DFT results

Calculations on the (100) orthorhombic AuGaSe2 surface (Pna2_1, No. 33) (film thickness 10.1 Å) with DFT-PBEsol yield a calculated band-gap energy of 0.7 eV.

Calculations on a nanosheet of rhombohedral manganese disulphide (R-3m, No. 166) (4 monolayers) with PBEsol+DMFT yield a calculated band-gap energy of 0.0 eV. Experiment gives bulk MnS2 (Pa-3) a band gap of 2.0 eV (approximate value quoted from Zhou et al.).

With DFT (LDA), we obtain for the (100) orthorhombic Si2GeSn surface (Ama2, No. 40) (hydrogen-terminated film, 8.0 Å thick) a calculated band-gap energy of 1.0 eV.

With HISS, we obtain for the (11-20) hexagonal lanthanum scandium oxide surface (P-6m2, No. 187) (film thickness 17.8 Å) a calculated band-gap energy of 2.4 eV. As measured, bulk LaScO3 (Pnma) has a band gap of 6.0 eV (onset of optical conductivity).

With hybrid DFT (HSE06), we obtain for the (11-20) surface of Ga3AlAs3Sb (R3m) (10.2 Å film) a calculated band-gap energy of 1.2 eV.

Calculations on tetragonal Pt4Au (I4/m, No. 87) with hybrid DFT (HSE06) yield a calculated band-gap energy of 0.0 eV.

Calculations on the (001) surface of LaFeF6 (Fm-3m) (8.5 Å film) with DFT-PBEsol yield a calculated band-gap energy of 1.2 eV.

Calculations on orthorhombic MnCoGe (Pnma, No. 62) with HSEsol yield a calculated band-gap energy of 0.0 eV.

Calculations on a (10-10)-oriented film of TiPdIn (slab thickness of about 8 Å) with hybrid DFT (HSE06) yield a calculated band-gap energy of 0.0 eV.

With revTPSS, we obtain for triclinic MoOI4 (P1, No. 1) a calculated band-gap energy of 0.0 eV.

Calculations on the (110) surface of Mg4ScZn5 (P4/mmm) (9.2 Å film) with hybrid DFT (HSE06) yield a calculated band-gap energy of 0.0 eV.

With hybrid DFT (HSE06), we obtain for the (100) monoclinic Pd3InSn surface (C2/m, No. 12) (film thickness 4.9 Å) a calculated band-gap energy of 0.0 eV.

Calculations on the (100) orthorhombic Rb3AuSn4 surface (Pmmn, No. 59) (film thickness 14.1 Å) with HISS yield a calculated band-gap energy of 0.9 eV.

With DFT-PBEsol, we obtain for the (100) triclinic LiCl2 surface (P-1, No. 2) (film thickness 10.5 Å) a calculated band-gap energy of 2.7 eV.

With hybrid DFT (HSE06), we obtain for cubic ZrMnRhGe (F-43m, No. 216) a calculated band-gap energy of 0.9 eV.

Calculations on the (110) surface of Rh4Cu (I4/m) (4.2 Å film) with hybrid DFT (HSE06) yield a calculated band-gap energy of 0.0 eV.

With PBEsol+DMFT, we obtain for the (100) tetragonal FeNbGe2 surface (P4/nmm, No. 129) (film thickness 5.4 Å) a calculated band-gap energy of 0.0 eV.

Calculations on the (110) cubic Rb2KRhF6 surface (Fm-3m, No. 225) (film thickness 6.3 Å) with hybrid DFT (HSE06) yield a calculated band-gap energy of 4.4 eV.

With hybrid DFT (HSE06), we obtain for the (010) monoclinic InAuZrTe3 surface (P2_1/m, No. 11) (film thickness 6.1 Å) a calculated band-gap energy of 0.0 eV.

Calculations on the (100) tetragonal Fe5Co3 surface (I4/mmm, No. 139) (film thickness 7.9 Å) with hybrid DFT (HSE06) yield a calculated band-gap energy of 0.0 eV.

With HSEsol, we obtain for the (010) orthorhombic LiMgInO3 surface (Imm2, No. 44) (film thickness 10.7 Å) a calculated band-gap energy of 3.7 eV.

Calculations on the (110) surface of CuGaGe (F-43m) (4.1 Å film) with hybrid DFT (HSE06) yield a calculated band-gap energy of 0.0 eV.

Calculations on the (100) tetragonal HgZn4Te5 surface (I-4m2, No. 119) (film thickness 8.7 Å) with HSEsol yield a calculated band-gap energy of 2.0 eV.

With HSE06+D3, we obtain for a nanosheet of hexagonal titanium(IV) sulfide (P6_3mc, No. 186) (3 monolayers) a calculated band-gap energy of 0.6 eV. In experiments on TiS2 (P-3m1), the band gap is 1.0 eV (film, 1 layer, ARPES).

With HISS, we obtain for the (11-20) surface of Co4ZnGa3 (R-3m) (10.0 Å film) a calculated band-gap energy of 0.0 eV.

With hybrid DFT (HSE06), we obtain for Zr2CoNi (P21/m) a calculated band-gap energy of 0.0 eV.

Calculations on orthorhombic MgZrPt2 (Cmcm, No. 63) with DFT (LDA) yield a calculated band-gap energy of 0.0 eV.

With hybrid DFT (HSE06), we obtain for the (10-10) surface of FePt5 (P-62m) (4.1 Å film) a calculated band-gap energy of 0.0 eV.

Calculations on the (11-20) surface of CsSnSb (P63mc) (9.0 Å film) with hybrid DFT (HSE06) yield a calculated band-gap energy of 1.0 eV.

With HSE06+D3(BJ), we obtain for β-technetium(III) chloride (remark: doubtful) a calculated band-gap energy of 0.7 eV.

With HSE12, we obtain for a (101) film of PtIn2 (about 11 Å thick, with Ga for the outermost In) a calculated band-gap energy of 0.0 eV.

Calculations on the (100) monoclinic AgVF6 surface (C2/m, No. 12) (film thickness 11.8 Å) with HSEsol+SOC yield a calculated band-gap energy of 2.1 eV.